Calculated properties

According to DFT-PBEsol, Ga3AlAs4 [P3m1] (+1.5% uniaxial strain along [0001], other dimensions held) has a ΔE vs. the undeformed cell of 2.352 meV/atom and an applied uniaxial stress (σ > 0 for tension) of 2.185 GPa.
According to DFT-r2SCAN, GeSiTiW [Pmm2, orthorhombic] has a ΔEf of -0.16 eV atom⁻¹.
At the DFT-PBEsol level, lithium thiophosphate (Li₃PS₄) [I-42m, tetragonal] (-1% [110] uniaxial strain) shows a cell volume per atom of 19.1 Å³ per atom.
According to GW (G₀W₀@PBE), ScNbO4 [P-4m2] has a calculated band gap of 3.04 eV. Experiment gives ScNbO4 (monoclinic wolframite-type, P2/c) a band gap of 4.8 eV (powder, UV-vis diffuse reflectance).